First-principles data

Q: What does MACE-MPA-0 (machine-learned potential) give for Pb2 Ti3 Zr3 (P-6m2, no. 187)?
A: The lowest optical phonon at the zone centre (negative if imaginary) is 48.32 cm⁻¹.

Task: estimate the PET-OMAD-S (machine-learned potential) result for Ag1 Cu1 Hg1 S4 Sn1 (I-4, no. 82).
Answer: shear modulus (Hill average) 15.92 GPa, Young's modulus (Hill average) 44.13 GPa, elastic constant C11 77.45 GPa, elastic constant C12 60.90 GPa, elastic constant C13 57.77 GPa and elastic constant C33 74.70 GPa

Task: estimate the r²SCAN result for CrCo5 (P4/mmm) (remark: doubtful).
Answer: formation energy 0.11 eV per atom

Q: What does ωB97X give for C22F14 (C2/m)?
A: The calculated band gap is 7.25 eV.
Experiment gives C22F14 (P21/c) an optical gap of 1.78 eV (film, spectroscopic ellipsometry).

Task: estimate the PBEsol+U result for Cu2 Hf1 Mn1 S4 (Fmm2, no. 42).
Answer: magnetic moment 0.00 μB per atom

Q: What does PET-OMat-S (machine-learned potential) give for As1 Ga2 In3 N4 (I-4m2, no. 119)?
A: The formation energy is -0.05 eV per atom.

Task: estimate the mBEEF result for HfZrMo2N4 (P3m1).
Answer: density of states within about 0.2 eV of the Fermi level 0.405 states/eV per atom

Q: What does MACE-MPA-0 (machine-learned potential) give for Na2 O6 Te1 Zr1 (R-3, no. 148)?
A: The lowest optical phonon at the zone centre (negative if imaginary) is 49.21 cm⁻¹.

Task: estimate the PBEsol+DMFT result for Mn1 Ta4 (I4/m, no. 87).
Answer: largest lasting moment of a d shell in the paramagnet 0.121 μB, largest instantaneous moment of a d shell 1.834 μB and mass enhancement of the quasiparticles 1.048

Q: What does GGA-PBEsol give for Ag1 F6 Rb1 (R-3, no. 148) (remark: without LO-TO splitting)?
A: The highest zone-center phonon is 618 cm⁻¹.

Q: What does HSE12 give for C$_4$H$_{16}$B$_5$NO$_{11}$ (P1, no. 1) (remark: doubtful)?
A: The hole mass (harmonic mean over directions) is 7.095 m_e.

Q: What does GGA-PBEsol give for Mn1 Rh2 Sc1 (P4/mmm, no. 123)?
A: The density of states within about 0.2 eV of the Fermi level is 0.441 states/eV per atom, the mean Fermi velocity is 3.857 10⁵ m/s, the spin polarisation near the Fermi level is 52.74 %, the shear modulus (Hill average) is 78.78 GPa, the Young's modulus (Hill average) is 205.4 GPa and the elastic constant C11 is 282.7 GPa.

Q: What does HSE give for Ga1 Mg1 Pt2 (Fm-3m, no. 225)?
A: The density of states within about 0.2 eV of the Fermi level is 0.357 states/eV per atom and the mean Fermi velocity is 9.833 10⁵ m/s.

Q: What does GGA-PBEsol give for Mo4Co3Ni3 (P3m1)?
A: The density of states within about 0.2 eV of the Fermi level is 1.088 states/eV per atom, the spin polarisation near the Fermi level is -32.65 % and the largest spin moment on one atom is 1.718 μB.

Q: What does LDA give for CdO (Fm-3m) (-1% biaxial strain in the (001) plane)?
A: The density of states within about 0.2 eV of the Fermi level is 0.181 states/eV per atom, the mean Fermi velocity is 2.358 10⁵ m/s, the energy relative to the unstrained cell is 1.938 meV/atom and the mean in-plane stress, positive in tension is -2.531 GPa.

Q: What does LDA give for C4 Ta3 Zr1 (Pm-3m, no. 221) (remark: doubtful: it includes the strain energy of another functional's geometry)?
A: The formation energy is -0.75 eV per atom.

Q: What does HSE give for Hg2 Mg1 Te4 Zn1 (Pmm2, no. 25)?
A: The calculated band gap is 1.12 eV.

Q: What does WC give for Nb5MoPt4 (P4/mmm) (remark: doubtful: it includes the strain energy of another functional's geometry)?
A: The formation energy is -0.39 eV per atom.

Q: What does GGA-PBEsol give for orthorhombic Mo$_2$C?
A: The density of states within about 0.4 eV of the Fermi level is 0.561 states/eV per atom.

Task: estimate the GGA-PBEsol result for Co1 Fe1 Ge1 Mo1 (F-43m, no. 216) (remark: without LO-TO splitting).
Answer: highest zone-center phonon 226 cm⁻¹

Q: What does GGA-PBEsol give for IrCo4 (C2/m) (-1.6% uniaxial strain along [100])?
A: The magnetic moment is 1.16 μB per atom.

Task: estimate the MACE-MPA-0+D3(BJ) (machine-learned potential) result for Hg1 Mg1 S2 (P3m1, no. 156).
Answer: volume 24.2 Å³ per atom

Q: What does LDA give for Al4 Cd1 Mg1 Y6 (P4/mmm, no. 123) (remark: doubtful: it includes the strain energy of another functional's geometry)?
A: The formation energy is -0.40 eV per atom.

Task: estimate the rVV10 result for Al3 As1 P2 (C2/m, no. 12) (C2/m order) (remark: doubtful: it includes the strain energy of another functional's geometry).
Answer: formation energy -0.23 eV per atom

Q: What does PET-OMat-S (machine-learned potential) give for S1 Se1 Zr2 (Aem2, no. 39)?
A: The shear modulus (Hill average) is 29.95 GPa, the Young's modulus (Hill average) is 79.54 GPa, the highest zone-centre vibration of the computed cell is 309.6 cm⁻¹, the energy relative to the Imma order is -6.472 meV/atom, the Poisson's ratio (Hill average) is 0.328 and the longitudinal speed of sound in a polycrystal is 4.326 km/s.

Task: estimate the r²SCAN result for In4BSb5 (R-3m).
Answer: calculated band gap 0.00 eV

Q: What does rVV10 give for Pt2 Se5 Te3 V2 (P3m1, no. 156) (on the lattice of Ta2Pt2Se5Te3)?
A: The spin polarisation near the Fermi level is 61.53 % and the largest spin moment on one atom is 1.494 μB.

Q: What does SevenNet-0 (machine-learned potential) give for Ti4AlSn (P-6m2)?
A: The lowest optical phonon at the zone centre (negative if imaginary) is 12.36 cm⁻¹.

Q: What does r2SCAN-L give for Al2 Ir1 (Fm-3m, no. 225) (-2% uniaxial strain along [111])?
A: The density of states within about 0.2 eV of the Fermi level is 0.421 states/eV per atom, the mean Fermi velocity is 8.411 10⁵ m/s, the energy relative to the unstrained cell is 3.214 meV/atom and the uniaxial stress, positive in tension is -2.899 GPa.

Task: estimate the MACE-MPA-0 (machine-learned potential) result for Bi1 Na5 O5 (C2/m, no. 12).
Answer: formation energy -1.49 eV per atom

Q: What does HSE06+D3(BJ) give for Ga1 In1 S3 (R3m, no. 160)?
A: The calculated smallest direct gap is 1.542 eV.
When Ga1 In1 S3 (P61) is measured, the band gap is 2.73 eV (imaging spectroscopic ellipsometry).

Q: What does LDA give for In6 Mo1 O12 (R-3, no. 148)?
A: The calculated band gap is 2.01 eV.